Compound & Space group & System & measured & Theory & Calculated bandgap energy [eV] \\
\hline
orthorhombic I & Cmce & - & band gap 1.3 eV & HSE06+D3 & 1.8 \\
cesium silver indium chloride double perovskite & - & using the r2SCAN-rVV10 relaxed structure & - & mTASK & 2.5 \\
kamiokite (Fe$_{2}$Mo$_{3}$O$_{8}$) & - & r2SCAN+U relaxed structure & band gap 1.08 eV (300 K, ellipsometry) & CAM-B3LYP & 5.3 \\
Tl$_{6}$SI$_{4}$ & P4/mnc & at the r2SCAN+rVV10 geometry & band gap 2.04 eV & evGW0 & 2.7 \\
ilmenite-type CoTiO$_{3}$ & - & r2SCAN+U relaxed structure & band gap 2.25 eV & LC-ωPBE & 9.2 \\
hexagonal perovskite Ba$_{5}$Ta$_{4}$O$_{15}$ & - & at the r²SCAN equilibrium geometry & band gap 3.98 eV (powder, UV-vis diffuse reflectance) & CAM-B3LYP & 7.6 \\
zinc-blende AlP & F-43m & - & band gap 2.45 eV (300 K) & hybrid DFT (HSE06) & 2.3 \\
cobalt bromide CoBr$_{2}$ & P$\bar{3}$m1 & r2SCAN+U+rVV10 relaxed structure & CoBr2 (P-3m1): band gap 3.0 eV (film, 1 layer, scanning tunnelling spectroscopy) & G0W0@r2SCAN+U & 4.2 \\